WPtPd (Imm2) (-2.4% (001) biaxial strain) was studied in r2SCAN, where its theoretical E_gap equals 0.0 eV.
Within r2SCAN, ordered PbHf0.5Ti0.5O3 (P4/mmm) (at p = 5 GPa) is found to have a theoretical E_gap of 2.0 eV.
Within LDA, LiLaCdP2 (Pmmm) (at p = 5 GPa) is found to have a theoretical E_gap of 0.0 eV.
Ce4MnFe3Si4 (P-4m2) was studied in PBEsol, where its theoretical E_gap equals 0.0 eV.
Within PBEsol, Fe3PdNi2 (C2/m) (+2% (001) biaxial strain) is found to have a theoretical E_gap of 0.0 eV.
Within r2SCAN, In2GeSiO7 (Cm) is found to have a theoretical E_gap of 3.2 eV.
ordered TaW0.5Mo0.5Se4 (P3m1) (uniaxial [11-20] strain of -1.5%) was studied in PBE+D3(BJ), where its theoretical E_gap equals 0.0 eV.
Pb3SeTe2 (P-6m2) was studied in HSE03, where its theoretical E_gap equals 0.8 eV.
HfTaN2 (P-6m2) (uniaxial [0001] strain of +0.5%) was studied in PBEsol, where its theoretical E_gap equals 0.0 eV.
Mg2AsBr (R3m) (at p = 2 GPa) was studied in HSE06@PBE, where its theoretical E_gap equals 0.9 eV.
Within HSEsol, Lu2InGaO6 (R3) is found to have a theoretical E_gap of 4.3 eV.
Within HSE06@PBE, ordered Cd0.75Hg0.25S0.5Se0.5 (Pmm2) is found to have a theoretical E_gap of 1.1 eV.
zinc-blende boron monophosphide (uniaxially strained by -3% along [110], zero transverse strain) was studied in PBE+D3 (remark: doubtful), where its theoretical E_gap equals 0.9 eV. As measured, unstrained BP (F-43m) has a band gap of 2.2 eV (powder, optical spectroscopy).
Within PBEsol, CdZn5STe5 (P3m1) is found to have a theoretical E_gap of 0.2 eV.
Within PBE, ordered Mg0.75Zn0.25O (R-3m) is found to have a theoretical E_gap of 3.1 eV.
ScNbPS2 (R3m) (-1.5% biaxial strain in the (0001) plane) was studied in LDA, where its theoretical E_gap equals 0.0 eV.